At the r2SCAN level, Ti7Ru6Os3Sb4 (R-3m) shows a modulus of rigidity of 105 GPa and a Young's modulus (Y) of 270 GPa.
According to r2SCAN, SrSmCrRuO6 (P21) has a modulus of rigidity of 81 GPa and a Young's modulus (Y) of 213 GPa.
According to r2SCAN, Na4SnTe4 (P-42_1c) has a modulus of rigidity of 7 GPa and a Young's modulus (Y) of 19 GPa.
According to r2SCAN+U, BaNi4O8 (P-3m1) has a modulus of rigidity of 43 GPa and a Young's modulus (Y) of 112 GPa.
According to r2SCAN+rVV10, PBrCl4 (P4/nmm) has a modulus of rigidity of 5 GPa and a Young's modulus (Y) of 13 GPa.
At the r2SCAN level, MnCo2Cu2Be2Ga (P4/mmm) shows a modulus of rigidity of 80 GPa and a Young's modulus (Y) of 204 GPa.
At the r2SCAN level, layered hexagonal AlN (P6_3/mmc) shows a modulus of rigidity of 135 GPa and a Young's modulus (Y) of 337 GPa. Experiment gives AlN (P63mc) a shear modulus of 130 GPa (polycrystal, ultrasonic) and a Young's modulus of 340 GPa (98% AlN ceramic).
At the r2SCAN level, NaMn6N9 (P-62m) shows a modulus of rigidity of 31 GPa and a Young's modulus (Y) of 81 GPa.
At the r2SCAN level, BeP2S6 (I-42d) shows a modulus of rigidity of 23 GPa and a Young's modulus (Y) of 54 GPa.
At the r2SCAN level, LiFeAu2Al2 (P-3m1) shows a modulus of rigidity of 34 GPa and a Young's modulus (Y) of 91 GPa.
According to r2SCAN+U, Al2WO6 (P-31m) has a modulus of rigidity of 186 GPa and a Young's modulus (Y) of 453 GPa.
According to r2SCAN, Li4C3 (C2/m) has a modulus of rigidity of 43 GPa and a Young's modulus (Y) of 104 GPa.